Computed values

| formula | space group | measured | functional | result |
|---|---|---|---|---|
| BiPd₄Ac₃ | Pmmm, orthorhombic | - | r²SCAN | E_form -0.91 eV/atom |
| Ni₇As | Fm3̄m, cubic | - | GGA-PBE | net magnetic moment μ 0.31 μB per atom |
| OsTiY | P4/nmm, tetragonal | - | GGA-PBE | computed Eg 0.00 eV |
| silver metaborate | P2₁/c, monoclinic | - | r2SCAN+rVV10 | E_form -1.66 eV/atom |
| tetragonal platinum monosulfide | - | - | HSE06 with spin-orbit coupling | ΔEg (smallest vertical gap minus band gap, HSE06 with SOC) 0.21 eV; decrease in the HSE06 bandgap on including SOC 0.18 eV |
| MnLi₂O₂ | Immm, orthorhombic | - | GGA-PBE | E_form -1.72 eV/atom |
| WTiO₄ | I4₁md, tetragonal | - | r2SCAN+U | E_form -2.63 eV/atom |
| ZnBe₂As₂ | P3̄m1, trigonal | - | r²SCAN | E_form -0.11 eV/atom |
| Pt₅C₂O₂Cl₁₀ | P1̄, triclinic | - | r2SCAN+D4 | E_form -0.63 eV/atom |
| Pa2O5 | Cmmm | - | r²SCAN | mean atomic volume 18.6 Å^3/atom |
| Fe₂RbCl₆ | P312, trigonal | - | r2SCAN+U | crystal density 2.64 g cm⁻³ |
| α-WNbLiO₆ | - | - | r²SCAN | bulk modulus B 117 GPa |
| elpasolite CrKCs₂F₆ | - | volume 18.25 Å³/atom (diffraction) | r2SCAN+U | mean atomic volume 18.2 Å^3/atom |
| BeCuP | P4/nmm, tetragonal | - | HSEsol | computed min. direct gap 1.63 eV; crystal density 4.64 g cm⁻³ |
| Be7BAs3 | Amm2 | - | r²SCAN | crystal density 3.73 g cm⁻³; energy of cohesion 3.83 eV/atom; DOS at the Fermi level 0.037 per eV per atom |
| VCdF₄ | P2/c, monoclinic | - | HSE | computed min. direct gap 1.66 eV |